Calculated properties

GGA-PBEsol predicts that copper has a bulk modulus K of 168 GPa. When Cu (Fm-3m) is measured, the bulk modulus is 140 GPa (fcc).
GGA-PBEsol predicts that Ga2NbSbO8 in Cm has a bulk modulus K of 172 GPa.
GGA-PBE gives Sn₂Ir in Fm3̄m a bulk modulus K of 113 GPa.
PET-OMat-S (machine-learned potential) predicts that PbSiGe2 in P1 (P1 order with 58% unlike pairs) has a bulk modulus K of 48 GPa.
PET-OMat-S (machine-learned potential) predicts that Co₂IrTa in P4/mmm has a bulk modulus K of 257 GPa.
MACE-MPA-0 (machine-learned potential) predicts that Ru₂Ba₃O₇ in I4/mmm has a bulk modulus K of 112 GPa.
revPBE predicts that Al₂AsSb in P3m1 has a bulk modulus K of 54 GPa.
SevenNet-l3i5 (machine-learned potential) predicts that ZrV2W3 in Cmmm has a bulk modulus K of 227 GPa.
GFN1-xTB (tight binding) predicts that SnGe in P6₃mc has a bulk modulus K of 65 GPa.
MACE-MPA-0 (machine-learned potential) gives BiAg₂Au in P6̄m2 a bulk modulus K of 64 GPa.
LDA predicts that Cd₂AsI in R3̄m has a bulk modulus K of 53 GPa.
SevenNet-l3i5 (machine-learned potential) predicts that Al₂RhRu in P2/m (ordered variant in P2/m) has a bulk modulus K of 203 GPa.
EAM (force field) gives TiMoCoAl in F-43m a bulk modulus K of 117 GPa.
PET-OMat-S (machine-learned potential) gives MnVAsSb in P3m1 a bulk modulus K of 67 GPa.
PET-MAD-S 1.6 (machine-learned potential) gives NbTl₃S₂Se₂ in Fmm2 a bulk modulus K of 23 GPa.
optB88-vdW gives cubic lead(II) titanate a bulk modulus K of 184 GPa. As measured, PbTiO3 (tetragonal perovskite, P4mm) has a bulk modulus of 88 GPa (single crystal, Brillouin light scattering).
MACE-MPA-0 (machine-learned potential) predicts that FePd in R3̄m has a bulk modulus K of 164 GPa.
LDA gives delafossite copper aluminum dioxide in R3̄m a bulk modulus K of 196 GPa. Experiment gives CuAlO2 (R-3m) a bulk modulus of 200 GPa (high-pressure X-ray diffraction).
GGA-PBEsol predicts that Ga₃InSb₄ in P3m1 has a bulk modulus K of 48 GPa.
optB88-vdW gives zinc-blende tantalum(IV) carbide a bulk modulus K of 226 GPa. Experiment gives TaC (Fm-3m) a bulk modulus of 330 GPa (298 K, isothermal).
PET-MAD-S 1.6 (machine-learned potential) gives chalcopyrite AgGaSe2 in I-42d a bulk modulus K of 53 GPa. Measurements on it find a bulk modulus of 54.8 GPa (chalcopyrite).
GGA-PBEsol predicts that cubic BaTiO3 in Pm-3m has a bulk modulus K of 179 GPa. Measurements on BaTiO3 (Pm-3m) find a bulk modulus of 200 GPa (cubic perovskite).
PET-OMat-S (machine-learned potential) predicts that Sn₇Ge in P4̄3m has a bulk modulus K of 36 GPa.
MACE-MPA-0 (machine-learned potential) predicts that molybdenum tetraboride in Immm has a bulk modulus K of 273 GPa.
GGA-PBEsol gives Hf₂ZnMgO₆ in R3 a bulk modulus K of 161 GPa.
PET-OMat-S (machine-learned potential) gives CdMg3SeTe3 in P4/mmm a bulk modulus K of 52 GPa.
GGA-PBEsol gives VMn in Pm-3m a bulk modulus K of 266 GPa.
SevenNet-0 (machine-learned potential) gives Mg₃HgS₄ in P3m1 a bulk modulus K of 51 GPa.
MACE-MPA-0 (machine-learned potential) gives Ni₆PtCo in P4/mmm a bulk modulus K of 222 GPa.
GGA-PBEsol predicts that Pt₃PdSe₃Te in Pm has a bulk modulus K of 104 GPa.
SevenNet-l3i5 (machine-learned potential) gives cadmium(II) telluride a bulk modulus K of 36 GPa. In experiments on it, the bulk modulus is 42.4 GPa.
MEAM (force field) gives Co₄Fe₃ in R3̄m a bulk modulus K of 226 GPa.